Crystal; Space group; Case; expt.; Method; Remark; Result
polar orthorhombic (Pca21) ZrO2 with Lu on 6.25% of the cation sites and compensating vacancies on 1.56% of the O sites; -; stress-free, one quasi-random Zr30Lu2O63 cell; -; r2SCAN meta-GGA; not checked against measurements; "lattice constant a 5.289 Å; lattice constant b 5.082 Å; lattice constant c 5.119 Å"
L21 ScAg2In; -; -; a = 6.72 Å (diffraction); DFT (PBEsol); -; lattice constant a 6.678 Å
rs-Al0.83Sc0.17N with 16.7 cation% Y; -; fully relaxed Al32Sc8Y8N48 supercell, one special quasi-random structure; -; DFT-LDA; not checked against measurements; lattice constant a 4.268 Å
layered hexagonal AlN doped with 33.3 cat% Y, held flat; -; fully relaxed Al32Y16N48 supercell, one special quasi-random structure; -; DFT (PBEsol); not checked against measurements; "lattice constant a 3.529 Å; lattice constant c 4.517 Å"
Sc-doped wurtzite GaN with Sc on 33.3% of cation sites; -; (0001) film, equibiaxial strain -1%, one SQS realization, cell contents Ga32Sc16N48; -; DFT (PBEsol); not checked against measurements; "lattice constant a 3.266 Å; lattice constant c 5.247 Å"
AlN (wurtzite), La content 25% of all cation sites, La in alternate (0001) layers only; -; Al36La12N48 supercell, zero stress; -; HSE06 hybrid DFT; not checked against measurements; "lattice constant a 3.313 Å; lattice constant c 5.372 Å"
L12 PdCu3; Pm-3m; -; a = 3.65 Å (L1_2); RPBE; -; lattice constant a 3.761 Å
wurtzite polymorph of AlN; -; no applied stress or strain; -; r2SCAN+rVV10; -; "lattice constant a 3.104 Å; lattice constant c 4.973 Å"
Y- and Ta-codoped o-Hf0.5Zr0.5O2 (Pca2₁), Y at 6.25% and Ta at 6.25% of the cation sublattice; -; (001) film, equibiaxial strain -2%, one SQS realization, cell contents Hf14Zr14Y2Ta2O64; -; DFT-LDA; not checked against measurements; "lattice constant a 5.098 Å; lattice constant b 4.907 Å; lattice constant c 5.099 Å"
HfO2 (polar orthorhombic Pca2₁) doped with Y on 6.25% of the cation sublattice and charge-balanced by vacancies on 1.56% of O sites; -; fully relaxed Hf30Y2O63 supercell, one special quasi-random structure; -; DFT-LDA; -; "lattice constant a 5.194 Å; lattice constant b 4.993 Å; lattice constant c 5.026 Å"
BaMg2Pb2; P4/nmm; -; a = 5, c = 12.11 Å (diffraction); r2SCAN meta-GGA; -; "lattice constant a 4.992 Å; lattice constant c 12.279 Å"
rutile TiO2 with 1 Mg for Ti and 1 O vacancy in 8 formula units; -; lowest arrangement found, (001) film at +2% biaxial strain, space group Cm, the ideal rutile cell's axes a ≤ b; -; DFT-LDA; not checked against measurements; "lattice constant a 4.657 Å; lattice constant b 4.657 Å; lattice constant c 2.915 Å; volume per formula unit 31.60 Å³; largest deviation of a cell angle from 90° 1.5 degrees"
layered hexagonal ZnO doped with 4.17 cat% Mg, held flat; -; fully relaxed Zn46Mg2O48 supercell, one special quasi-random structure; -; r2SCAN meta-GGA; not checked against measurements; "lattice constant a 3.422 Å; lattice constant c 4.458 Å"
Pb-doped rutile TiO2 with 1 Pb replacing Ti and 1 O vacancy per 12 formula units; -; most stable configuration found, fully relaxed, Pm symmetry, ideal rutile axes, a ≤ b; -; DFT-LDA; "not checked against measurements; the rutile cell is partly reconstructed; the rutile cell can't hold a distortion that may lower it"; "lattice constant a 4.603 Å; lattice constant b 4.603 Å; lattice constant c 2.928 Å; volume per formula unit 31.00 Å³; largest deviation of a cell angle from 90° 1.6 degrees"
rutile TiO2; -; (110) film at +0.5% biaxial strain, space group Imma, the ideal rutile cell's axes a ≤ b; -; r2SCAN+rVV10; "not checked against measurements; its symmetry isn't settled"; "lattice constant a 4.590 Å; lattice constant b 4.590 Å; lattice constant c 2.965 Å; volume per formula unit 31.24 Å³; largest deviation of a cell angle from 90° 0.4 degrees"
Sr-doped rutile TiO2 with 1 Sr replacing Ti and 1 O vacancy per 16 formula units; -; stress-free Cm structure, most stable atomic arrangement found, ideal rutile cell setting (a ≤ b); -; DFT-LDA; "not checked against measurements; the rutile cell is partly reconstructed; the rutile cell can't hold a distortion that may lower it"; "lattice constant a 4.591 Å; lattice constant b 4.591 Å; lattice constant c 2.936 Å; volume per formula unit 30.94 Å³; largest deviation of a cell angle from 90° 1.0 degrees"
hexagonal PtPb; -; -; a = 4.26, c = 5.47 Å (B8_1); r2SCAN meta-GGA; -; "lattice constant a 4.3225 Å; lattice constant c 5.5206 Å"
LiPdGa2; Fm-3m; -; a = 6.055 Å (diffraction); RPBE; -; lattice constant a 6.256 Å
layered hexagonal Al0.75Sc0.25N, held flat, with Si substituted on 12.5% of cation sites and 4.17% of cation sites left vacant for charge compensation; -; fully relaxed Al28Sc12Si6N48 supercell, one special quasi-random structure; -; r2SCAN+rVV10; not checked against measurements; "lattice constant a 3.377 Å; lattice constant c 4.256 Å"
Zn/Ti co-substituted wurtzite GaN with cation-site fractions of 8.33% Zn and 8.33% Ti; -; (0001) film, equibiaxial strain -2%, one SQS realization, cell contents Ga40Zn4Ti4N48; -; DFT-LDA; not checked against measurements; "lattice constant a 3.106 Å; lattice constant c 5.199 Å"
Mg/Ge co-substituted wurtzite GaN with cation-site fractions of 25% Mg and 25% Ge; -; fully relaxed Ga24Mg12Ge12N48 supercell, one special quasi-random structure; -; DFT-LDA; not checked against measurements; "lattice constant a 3.186 Å; lattice constant c 5.149 Å"
Ce-substituted Pca2₁ HfO2, 3.12% of cation sites; -; fully relaxed Hf31CeO64 supercell, one special quasi-random structure; -; r2SCAN meta-GGA; -; "lattice constant a 5.257 Å; lattice constant b 5.044 Å; lattice constant c 5.074 Å"
ZrO2 (polar orthorhombic Pca2₁) doped with Lu on 12.5% of the cation sublattice and charge-balanced by vacancies on 3.12% of O sites; -; fully relaxed Zr28Lu4O62 supercell, one special quasi-random structure; -; r2SCAN meta-GGA; not checked against measurements; "lattice constant a 5.271 Å; lattice constant b 5.108 Å; lattice constant c 5.135 Å"
zinc blende AlN with O on 6.25% of the anion sites and compensating vacancies on 2.08% of the cation sites; -; stress-free, Al47N45O3 cell; -; DFT-LDA; not checked against measurements; lattice constant a 4.339 Å
Au2ScAl; Fm-3m; -; a = 6.526 Å (polycrystal, powder X-ray diffraction); r2SCAN meta-GGA; -; lattice constant a 6.549 Å
Al2Y; Fd-3m; -; a = 7.863 Å (powder XRD); r2SCAN meta-GGA; -; lattice constant a 7.855 Å
Pca2_1 HfO2:(Y,Ce) with 12.5% Y and 6.25% Ce on the cation sublattice and 3.12% charge-compensating V_O on the O sublattice; -; fully relaxed Hf26Y4Ce2O62 supercell, one special quasi-random structure; -; DFT-LDA; the polar phase is strongly distorted; "lattice constant a 5.170 Å; lattice constant b 5.065 Å; lattice constant c 5.072 Å"
CuAu-type LiBi; -; -; a = 3.361 Å (tetragonally distorted CsCl (AuCu type), CsCl-like cell, one formula unit); r2SCAN meta-GGA; -; "lattice constant a 3.330 Å; lattice constant c 4.310 Å"
MgO:Be (rock salt, 4 Be_Mg in 16 f.u.); -; single SQS, (001) film under 0% biaxial strain, space group P1, pseudocubic axes a ≤ b; -; r2SCAN+rVV10; not checked against measurements; "lattice constant a 4.143 Å; lattice constant b 4.151 Å; lattice constant c 4.178 Å; volume per formula unit 17.94 Å³; largest deviation of a cell angle from 90° 1.5 degrees"
SrTiO3–LaAlO3 perovskite superlattice with (110) orientation; -; 1 and 1 cation planes in turn, stress-free, space group Pmma, pseudocubic axes a ≤ b; -; DFT-LDA; "not checked against measurements; its symmetry isn't settled"; "lattice constant a 3.799 Å; lattice constant b 3.799 Å; lattice constant c 3.812 Å; volume per formula unit 55.02 Å³; mean bond angle at the anions that join octahedra 168.7 degrees"
zinc-blende-type GaN alloyed with Zn and Nb at cation fractions of 16.7% and 8.33%, respectively; -; fully relaxed Ga36Zn8Nb4N48 supercell, one special quasi-random structure; -; r2SCAN+rVV10; not checked against measurements; lattice constant a 4.537 Å
HfVP; Pnma; cell setting with b < a < c; -; r2SCAN meta-GGA; -; "lattice constant a 6.556 Å; lattice constant b 3.468 Å; lattice constant c 7.838 Å"